Computed values

## Ti3TaNb [C2/m]
PBEsol results
remark: without LO-TO splitting
highest Γ-point phonon frequency: 230 cm-1

## Fr3Cu2AgSb2 [C2/m]
r2SCAN results
average volume per atom: 37.7 A^3/atom

## Hf4AuSnN2 [P-6m2], neutral Sn vacancy, 32-atom cell
PBEsol results
density of states within about 0.4 eV of the Fermi energy: 0.461 states/eV per atom

## SrSeO3 [Pnma]
r2SCAN+D3(BJ)-ATM results
average volume per atom: 15.1 A^3/atom
experiment: SrSeO3 (P21/m): volume 15.29 Å³/atom (295 K, diffraction)

## Ba2LaTi2O7 [I4/mmm], V_Ti^{0} defect, 24-atom cell, from the pure elements
PBEsol results
energy of formation: 9.25 eV

## ordered Ba2ZnAs0.5P1.5 [P1]
PBEsol results
E_f: -0.90 eV/atom

## Y2Pt3CuGa4 [C222], Sc_Y defect, 1 in 6
HSE06 results
remark: doubtful: the cells may differ in a second way, such as a distortion that only some of them made, so their differences needn't come from the stated change
density of states within about 0.4 eV of the Fermi energy: 0.396 states/eV per atom

## ordered SnS0.5SeTe0.5(110) surface [Imm2], 10.9 Å film
N12 results
vacuum work function: 4.58 eV

## Fe3Co4 [I4/mmm], C_i^{0} defect, 35-atom cell, Fe-rich
r2SCAN results
energy of formation: 2.20 eV

## Hg2ZnSTe2 [I-4m2]
r2SCAN results
remark: doubtful: the gap is so narrow that the bands may be crossed or inverted
calculated electronic band gap: 0.09 eV

## YScPd2 [Fm-3m], (110) surface, 7.1 Å film
r2SCAN results
density of states within about 0.2 eV of the Fermi energy: 0.651 states/eV per atom

## Mg4IrPtSn2 [P-6m2]
HSE06 results
density of states within about 0.4 eV of the Fermi energy: 0.170 states/eV per atom